Calculated properties

[MACE-MPA-0 (machine-learned potential)] WIr2Co (Cmcm): mean atomic volume = 13.8 A^3/atom
[hybrid DFT (HSE06)] Ga4Al2NSb5 (Pm): computed band gap = 0.00 eV
[hybrid DFT (HSE06)] bronze-phase TiO2: length of lattice vector a = 12.16 Å, lattice parameter b = 3.724 Å, lattice parameter c = 6.537 Å, D_calc = 3.746 g/cc, mean nearest-neighbor separation = 1.844 Å, lattice angle β of the conventional cell = 107.0 degrees [experiment: a = 12.179, b = 3.741, c = 6.525 Å (powder, diffraction, on the paper's own axes), density = 3.73 g/cm³ (TiO2(B), monoclinic)]
[DFT-LDA] TiNbMo6 (P4/mmm): D(E) averaged from about 0.2 eV below to about 0.2 eV above EF = 0.617 states/eV per atom
[r2SCAN+SOC] ordered InTe0.5S0.5 (P4/mmm): computed band gap = 0.00 eV
[vdW-DF-cx] Pt6InGe (Fmmm): D(E) averaged from about 0.2 eV below to about 0.2 eV above EF = 0.651 states/eV per atom
[LDA (VWN)] Ni2In3 (P-3m1), +2.4% uniaxial strain along [0001]: D(E) averaged from about 0.2 eV below to about 0.2 eV above EF = 0.330 states/eV per atom
[MACE-MPA-0 (machine-learned potential)] Na2Li2HfS2O2 (C2/m): bulk modulus B0 = 47 GPa
[DFT (r2SCAN)] Ca2LuPd7P3 (I-4m2): C33 = 189.5 GPa, C44 = 47.51 GPa, Hill-averaged Poisson ratio = 0.337, vL (polycrystal) = 4.837 km/s, aggregate shear-wave velocity VS = 2.400 km/s, θD from the mean sound velocity = 309.5 K
[DFT (r2SCAN)] CrZr2NbN4 (I-4m2), no spin: D(E) averaged from about 0.4 eV below to about 0.4 eV above EF = 0.634 states/eV per atom
[hybrid DFT (HSE06)] Li2SrNb2O7 (I4/mmm), -1% biaxial strain in the (001) plane: out-of-plane strain ε⊥ for the (001) orientation = 1.381 %
[optB88-vdW] La2Zn3Ag5 (C2) (remark: doubtful: it includes the strain energy of another functional's geometry): E_form = -0.21 eV atom⁻¹
[DFT (PBEsol)] CrCo (Pnma), at 20 GPa: mean atomic volume = 9.9 A^3/atom
[DFT (PBEsol)] Zn2Pb3SnS6 (P3m1) (remark: doubtful): lattice parameter c = 19.83 Å
[SCAN+rVV10] P (R-3m): hole effective mass mh* harmonically averaged over directions = 1.840 m₀ [experiment: P (black phosphorus, orthorhombic, Cmce): hole mass = 0.238 m_e (single crystal, cyclotron mass in the a-c plane, field along b)]
[DFT (r2SCAN)] WTiIr2O8 (Cmm2), +1% biaxial strain in the (100) plane, other dimensions held: mean nearest-neighbor separation = 1.937 Å, shortest O–X distance (X in the first shell) = 1.870 Å, longest center-to-vertex distance in the O coordination polyhedron = 2.120 Å